First-principles data

| Compound | Symmetry | Case | Theory | Remark | Result | expt. |
|---|---|---|---|---|---|---|
| trigonal Ga<sub>3</sub>BN<sub>3</sub>As | P3m1, no. 156 | - | MACE-MPA-0 (machine-learned potential) | doubtful: the cell is unstable against strain in DFT | compression modulus 80 GPa | - |
| Ga2SiS | I-42d | +1% uniaxial strain along [100] | PET-OMat-S (machine-learned potential) | - | strain-induced change in total energy 0.471 meV/atom; uniaxial tensile stress (negative in compression) 0.677 GPa | - |
| tetragonal ordered Sn<sub>0.5</sub>Ge<sub>1.5</sub>Pb<sub>3</sub> | I-4m2, no. 119 | - | r²SCAN | - | cell volume per atom 35.3 Å³/atom | - |
| cubic ordered InSb<sub>0.25</sub>P<sub>0.75</sub> | Pm-3m, no. 221 | on the lattice of In4SbAs3 | r²SCAN | - | computed electronic band gap 0.00 eV | - |
| LaHf2Hg3In6 | C2/m | - | SOGGA | - | electronic DOS in a window of about ±0.4 eV centered on the Fermi energy 0.401 states/eV per atom | - |
| tetragonal ordered BaZn<sub>0.5</sub>Cd<sub>0.5</sub> | P4/mmm, no. 123 | on the lattice of Ba2ZnIn | r²SCAN | - | avg. NN distance r<sub>NN</sub> 3.631 Å; mean distance d<sub>avg</sub> of the 8 nearest atoms from the Cd site 3.631 Å | - |
| tetragonal Pd<sub>2</sub>AgSn | P4/mmm, no. 123 | on the lattice of Au2AgSn | HSE06 | doubtful | avg. Fermi velocity v<sub>F</sub> 7.880 10⁵ m/s | - |
| rhombohedral ordered AlTe<sub>0.25</sub>Se<sub>0.25</sub>S<sub>0.5</sub> | R3m, no. 160 | - | rVV10 | - | compression modulus 32 GPa | - |
| monoclinic Sn<sub>3</sub>ZnO<sub>4</sub> | Pm, no. 6 | - | PBEsol | - | computed electronic band gap 0.80 eV | - |
| Ruddlesden–Popper Sr<sub>3</sub>Ti<sub>2</sub>O<sub>7</sub> | I4/mmm, no. 139 | +1.5% shear strain between [100] and [001] | PET-OMat-S (machine-learned potential) | - | strain-induced change in total energy 0.720 meV/atom; shearing stress 1.167 GPa | - |
| tetragonal MgZn<sub>2</sub>O<sub>3</sub> | I-4m2, no. 119 | at 5 GPa | rSCAN | - | computed min. direct gap 2.052 eV | MgZn2O3 (alloy, P63mc): band gap 3.99 eV (film, optical transmission) |
| tetragonal BaRuAs | P4/nmm, no. 129 | - | MACE-MPA-0 (machine-learned potential) | - | arithmetic mean of the Voigt and Reuss shear moduli 12.52 GPa; aggregate Young's modulus Y (VRH) 32.80 GPa; elastic constant C<sub>11</sub> 91.47 GPa; elastic constant C<sub>12</sub> 23.04 GPa; elastic constant C<sub>13</sub> 9.36 GPa; elastic constant C<sub>33</sub> 31.15 GPa | - |
| rhombohedral Pb<sub>4</sub>ZnSe<sub>2</sub>Te<sub>3</sub> | R3m, no. 160 | on the lattice of Pb4CdSe2Te3 | HSE06 | without LO-TO splitting | highest-frequency Γ mode without LO–TO splitting 144 cm-1 | - |
| monoclinic ordered PbSe<sub>0.25</sub>S<sub>0.5</sub>Te<sub>0.25</sub> | C2/m, no. 12 | - | r²SCAN | - | cell volume per atom 29.3 Å³/atom | - |
| Sr2AgSn3 | Cm | - | PBEsol | - | intrinsic resistivity at 300 K 142.7 μΩ cm | - |
| monoclinic RuPSe | P2<sub>1</sub>/c, no. 14 | - | PET-OMAD-S (machine-learned potential) | - | cell volume per atom 16.0 Å³/atom | - |